DFT results

With LDA, we obtain for a neutral S vacancy (next to 1 Ag, 1 Sc and 2 Zr) in ScAgZrS4 (Imma) (28-atom cell, from the pure elements) (remark: doubtful: it includes the strain energy of another functional's geometry) a defect formation energy of 3.86 eV. With r2SCANh, we obtain for a Sb(P) center in tetragonal silver zinc phosphate (I-4, #82) (1/5 substitution) a calculated widest gap near the Fermi level of 2.697 eV and a calculated gap between filled and empty levels of 2.697 eV. Calculations on rhombohedral AuMg4PtRh2 (R-3m, #166) with HSE06 yield a density of states within about 0.2 eV of the Fermi level of 0.120 states/eV per atom. Calculations on the (110) surface of Ba2Ta2O7 (C2/m) (12.4 Å film) with MGGAC yield a calculated smallest direct gap of 4.801 eV. With HISS, we obtain for the (0 1 0) surface of orthorhombic NiPt2Si3Ti3 (Imm2, #44) (12.2 Å thin film) a calculated band gap of 0.69 eV. Calculations on monoclinic Nb4Ni9Ti2 (Cm, #8) with r2SCAN yield a calculated band gap of 0.00 eV. With WC, we obtain for a Si(Sb) center in trigonal PdPtSb2 (P-3m1, #164) (1/18 substitution) (remark: doubtful: it includes the strain energy of another functional's geometry) a substitution energy of -0.58 eV. With PBEsol+DMFT, we obtain for a Bi(Ru) center in monoclinic CaO6RuSr2 (P2_1/c, #14) (1/4 substitution) a largest lasting moment of a d shell in the paramagnet of 1.769 μB and a largest instantaneous moment of a d shell of 2.257 μB. Calculations on IrRuNi6Ge2Si6 (R3) with SevenNet-l3i5 (machine-learned potential) yield a bulk modulus of 154 GPa. Calculations on an Au(Si) center in wurtzite-stannite Cu2HgS4Si (1/4 substitution) with MACE-MPA-0 (machine-learned potential) yield a substitution energy of 2.94 eV. With HSE12s, we obtain for monoclinic As6Ca3Hf2Y (C2/m, #12) a density of states within about 0.4 eV of the Fermi level of 0.234 states/eV per atom. Calculations on a Cl(S) center (next to 2 Hg and 2 Zn) in monoclinic HgS3Se3Zn5 (Pm, #6) (1/6 substitution) with HSE06 yield a calculated widest gap near the Fermi level of 1.776 eV and a calculated gap between filled and empty levels of 0.000 eV. When AsSU (P4/nmm) is measured, the volume is 20.41 Å³/atom (diffraction). Calculations on tetragonal AsSU (I4/mmm, #139) with CHGNet 0.3.0 (machine-learned potential) yield a volume of 20.2 Å³ per atom. Calculations on a neutral V(Pd) center (6-fold site) in hexagonal BLaPd4 (P6/mmm, #191) (supercell of 36 atoms) with OFR2 yield a density of states within about 0.4 eV of the Fermi level of 0.397 states/eV per atom. Calculations on the (001) surface of IrSbP (P21/c) (5.8 Å film) with TASK yield a work function of 4.55 eV. Calculations on cubic AsCu3S4 (P-43m, #215) with PBEsol+D3(BJ) (remark: doubtful: the average over energy may be far from the value at the Fermi level itself, and can even change the other way) yield a density of states within about 0.4 eV of the Fermi level of 0.384 states/eV per atom. With HSE06, we obtain for the (0 1 0) surface of monoclinic Hf2N6NbSc3 (C2/m, #12) (9.4 Å thin film) a work function of 2.77 eV. With BEEF-vdW, we obtain for Ta4Pt (I4/m) a density of states within about 0.4 eV of the Fermi level of 0.771 states/eV per atom. With r2SCAN, we obtain for KNaNbOF5 (P4/nmm) a calculated widest gap near the Fermi level of 5.049 eV and a calculated gap between filled and empty levels of 5.049 eV. With PBEsol, we obtain for a neutral Si(Pt) center (5-fold site) in tetragonal CuPt3Sc2Si4 (P-4m2, #115) (supercell of 40 atoms) a density of states within about 0.4 eV of the Fermi level of 0.385 states/eV per atom. With PBEsol+DMFT, we obtain for hexagonal AgAlCo2 (P-6m2, #187) a largest lasting moment of a d shell in the paramagnet of 0.635 μB, a largest instantaneous moment of a d shell of 1.547 μB and a mass enhancement of the quasiparticles of 2.085. Calculations on the (1 0 0) surface of triclinic AuI7Pb2 (P-1, #2) (17.3 Å thin film) with r2SCAN yield a surface energy of 0.10 J/m². Calculations on a neutral Hg(Zn) center (site 2 of 2) in tetragonal Hg3S7Zn4 (I-4m2, #119) (vs. pure elements, 28 atoms/cell) with PET-OMat-S (machine-learned potential) yield a defect formation energy of 1.45 eV. With r2SCAN, we obtain for a Ta(Nb) center (site 3 of 4) in orthorhombic Al3C4Nb8Ru (Imm2, #44) (x_Ta = 6.25%) a density of states within about 0.4 eV of the Fermi level of 0.389 states/eV per atom.